DFT results

B2 CoFe [Pm-3m], +1.2% biaxial strain in the (110) plane by r2SCAN-L -> volume 11.5 Å^3/atom [observed: unstrained CoFe (Pm-3m): volume = 11.66 Å³/atom (diffraction)]
rhombohedral ordered Rb₂Se₀.₅Te₀.₅ [R3̄m], ε_biax = -1.2% in the (112̄0) plane by PET-OMat-S+D3(BJ) (machine-learned potential) -> volume 45.8 Å^3/atom
hexagonal LaPtSn [P6̄m2], ε_biax = -2.4% in the (112̄0) plane by r2SCAN+rVV10 -> volume 24.2 Å^3/atom [observed: unstrained LaPtSn (Pnma): volume = 23.63 Å³/atom (diffraction)]
tetragonal SrNiRuGe₂ [I4̄m2], ε_biax = -1.5% in the (001) plane by PBEsol -> volume 17.8 Å^3/atom
cubic Ca₂AuCu [Fm3̄m] by HSE06 -> volume 23.9 Å^3/atom
ZnGa2Se4 [P-42m] by PET-OMAD-S (machine-learned potential) -> volume 23.4 Å^3/atom
Zr3Mo [Immm] by EAM (force field) -> volume 20.7 Å^3/atom
tetragonal ordered Mg₀.₅Zn₀.₅Ti [P4mm] by HSE06 -> volume 17.4 Å^3/atom